Calculated properties

We ran DD-r2SCANH with spin-orbit coupling on CsHNiSe2 (space group #11) and found that its theoretical band gap is 2.4 eV. We ran DFT-HSE06 on AsMnO4 (space group #15) and found that its theoretical band gap is 2.7 eV. We ran DFT-r2SCAN on AgBiSe3Sn (space group #12) and found that its theoretical band gap is 0.2 eV. We ran DFT-r2SCAN on RbLuInF7 (space group P63) and found that its theoretical band gap is 5.6 eV. We ran r2SCAN+D3 on zircon-type LuPO4 (space group I41/amd) and found that its theoretical band gap is 6.9 eV. In the lab, it shows an optical gap of 8.6 eV (host exciton creation energy). We ran DFT-PBE on Sc3Ni2Al3 (space group Cmcm) and found that its theoretical band gap is 0.0 eV. When Ba2CoFeO6 (space group #164) is calculated with r2SCAN+U, the theoretical band gap is 1.6 eV. When Cs2Be3S4 (space group Ibam) is calculated with DFT-HSE06, the theoretical band gap is 3.9 eV. When CsIrSe2 (space group #166) is calculated with DFT-PBE, the theoretical band gap is 0.9 eV. We ran DFT-r2SCAN on Be2Sc (space group #227) and found that its theoretical band gap is 0.0 eV. We ran DFT-HSE06 on CaPdF4 (space group I4/mcm) and found that its theoretical band gap is 3.4 eV. When Ca2F6LiNa (space group #36) is calculated with DFT-r2SCAN, the theoretical band gap is 7.3 eV. We ran r2SCAN+rVV10 on BaCrSb (space group #129) and found that its theoretical band gap is 0.0 eV. We ran DFT-HSE06 on AlNaS2 (space group #33) and found that its theoretical band gap is 4.7 eV. We ran r2SCAN+D4 on NbTeSe (space group P63mc) and found that its theoretical band gap is 0.0 eV. We ran DFT-HSE06 on Cs2Se4W (space group #62) and found that its theoretical band gap is 2.3 eV. When Rb2K2PtSe5 (space group Pmma) is calculated with DFT-HSE06, the theoretical band gap is 1.9 eV. We ran DFT-HSE06 on AsLuO4 (space group #88) and found that its theoretical band gap is 5.9 eV. We ran DFT-r2SCAN on CaS4Y2 (space group #122) and found that its theoretical band gap is 2.6 eV. When Br4CaGe (space group #166) is calculated with DFT-HSE06, the theoretical band gap is 3.0 eV. When Lu2O6SnSr (space group #4) is calculated with DFT-r2SCAN, the theoretical band gap is 4.3 eV. When BeFO3P (space group #156) is calculated with DD-r2SCANH, the theoretical band gap is 12.3 eV. When Cs2PdSb2 (space group #123) is calculated with DFT-HSE06, the theoretical band gap is 0.4 eV. When HfO4Pb (space group #88) is calculated with HSE06+D3, the theoretical band gap is 3.2 eV.